Computed values

Formula & Symmetry & Case & Method & Remark & net magnetization [μB/atom] & experiment \\
\hline
As1 Cu1 Np1 O1 & P4/nmm & - & DFT-PBEsol & - & 0.77 & - \\
Fe1 Zn2 & Pnma & - & DFT (LDA) & - & 0.69 & - \\
PtNi & Pmmn & +1% uniaxial strain along [001] & DFT-PBEsol & - & 0.53 & unstrained Ni0.5Pt0.5 (alloy, Fm-3m): saturation moment per atom = 0.22 μB (average moment per atom) \\
SrMnBi2 & I-4m2 & at 1.5 GPa & rVV10 & - & 0.00 & - \\
Fe3 Se2 Sn1 & P63/mmc & in the Fe3SnTe2 lattice & r2SCAN+rVV10 & - & 1.30 & - \\
AlB2-type PuB2 & P6/mmm & uniaxial strain ε = +3% along [0001] & LDA (VWN) & not the ground state & 1.27 & - \\
Ga2 Pu1 & P6/mmm & (11-20) biaxial strain, ε = +2.25% & DFT-PBEsol & - & 1.86 & - \\
Br3 Cs2 I3 Mo1 & P-3m1 & (0001) biaxial strain, ε = +1% & DFT-HSE06 & - & 0.22 & - \\
Au5 Mo1 & P-62m & - & HISS & - & 0.24 & - \\
Mo1 S6 Y3 & R-3 & - & DFT-PBEsol & not the ground state & 0.20 & - \\
Co1 Cr1 Pt6 & P4mm & - & DFT-HSE06 & - & 0.00 & - \\
Au2 U1 & P6/mmm & - & DFT-HSE06 & not the ground state; doubtful: it relaxed to a cell whose proportions differ from the given one's by over 8% & 0.80 & - \\
Co2 Cr1 Ga1 O6 & R3 & (0001) biaxial strain, ε = -1.6% & DFT-HSE06 & - & 0.30 & - \\
Rh7Ni2 & P-31m & - & DFT (LDA) & - & 0.00 & - \\
Mn4 Nb1 O9 Ta1 & P3c1 & - & DFT-r2SCAN & - & 1.33 & - \\
CoPt7 & Fm-3m & -2% biaxial strain in the (001) plane & DFT (LDA) & doubtful & 0.43 & - \\